| Compound | Space group | System | Theory | Remark | Result | expt. |
|---|---|---|---|---|---|---|
| Na2HOI | Pnma, No. 62 | - | DFT-PBEsol | - | density 2.632 g/cm³; mean distance to the nearest neighbour 1.891 Å; lattice constant a 13.70 Å; lattice constant b 6.771 Å; lattice constant c 5.167 Å; mean distance from the Na site to its 2 nearest neighbours 2.311 Å | - |
| Al5InGa2Sb2As6 | Pm, No. 6 | uniaxial strain ε = +2% along [010] | r²SCAN+rVV10 | doubtful | electron effective mass 0.12 m_e | - |
| Sc2PCl3 | P4/mmm, No. 123 | - | DFT-PBE | - | density of states within about 0.2 eV of the Fermi level 0.329 states/eV per atom; shear modulus (Hill average) 35.57 GPa; Young's modulus (Hill average) 89.40 GPa; elastic constant C11 136.0 GPa; elastic constant C12 25.57 GPa; elastic constant C13 11.27 GPa | - |
| tetragonal Nb4N3 | - | +2% isotropic strain within the (001) plane | DFT-PBEsol | - | lattice constant a 4.439 Å; lattice constant c 8.495 Å; density 8.205 g/cm³; mean distance to the nearest neighbour 2.137 Å; shortest distance from Nb to its first shell of neighbours 2.124 Å; longest distance from Nb to its first shell of neighbours 2.220 Å | unstrained Nb4N3 (γ, I4/mmm): a = 4.386, c = 8.683 Å; unstrained NbN0.75 (alloy, γ, I4/mmm): density = 8.32 g/cm³ (pycnometric) |
| Cu2Au | P6_3/mmc, No. 194 | at 6 GPa | DFT-PBEsol | - | lattice constant a 4.250 Å; lattice constant c 5.049 Å; mean distance to the nearest neighbour 2.477 Å; mean distance from the Cu site to its first shell of neighbours 2.685 Å | - |
| ScTi3N4 | Pm-3m | - | PET-OMAD-S (machine-learned potential) | - | shear modulus (Hill average) 180.5 GPa; Young's modulus (Hill average) 434.5 GPa; elastic constant C11 549.4 GPa; elastic constant C12 91.58 GPa; elastic constant C44 153.9 GPa; Poisson's ratio (Hill average) 0.203 | - |
| WSeTe | - | ultrathin sheet | DFT (r2SCAN) | doubtful | electron affinity 3.32 eV | - |
| InSn | P6_3/mmc, No. 194 | - | DFT-PBEsol | - | lattice constant a 4.398 Å; lattice constant c 6.722 Å; density 6.887 g/cm³; mean distance to the nearest neighbour 3.045 Å; shortest distance from Sn to its first shell of neighbours 3.045 Å; longest distance from Sn to its first shell of neighbours 3.045 Å | - |
| AlGa3O6 | Cm | - | DFT-PBEsol | - | formation energy -2.26 eV/atom | - |
| CdIn2SnO6 | P-6m2, No. 187 | - | r²SCAN+D3(BJ) | - | volume 13.6 Å³/atom | - |
| AuAlNI | R3m, No. 160 | - | r²SCAN+D3(BJ) | - | density 7.385 g/cm³; mean distance to the nearest neighbour 2.447 Å; lattice constant a 3.101 Å; lattice constant c 29.55 Å; mean distance from the Al site to its 3 nearest neighbours 1.793 Å | - |
| body-centered cubic titanium | - | - | DFT (LDA) | doubtful: the cell is unstable against strain in DFT | elastic constant C11 113.5 GPa; elastic constant C12 125.1 GPa; elastic constant C44 34.05 GPa | - |
| CdZnSSe | P3m1, No. 156 | uniaxial strain ε = -0.8% along [0001] | DFT-PBEsol | - | volume 23.4 Å³/atom | - |
| inverse perovskite Ba3PbO | Pm-3m, No. 221 | - | DFT-PBEsol | - | volume 31.7 Å³/atom | volume = 32.54 Å³/atom (diffraction) |
| In4TeSeS2 | Pm, No. 6 | - | PBEsol+SOC | doubtful: it includes the strain energy of another functional's geometry | formation energy -0.42 eV/atom | - |
| KLaTi2O6 | P4/mmm, No. 123 | +1.5% isotropic strain within the (100) plane | PET-OMat-S (machine-learned potential) | - | energy relative to the unstrained cell 5.647 meV/atom; mean in-plane stress, positive in tension 4.799 GPa | - |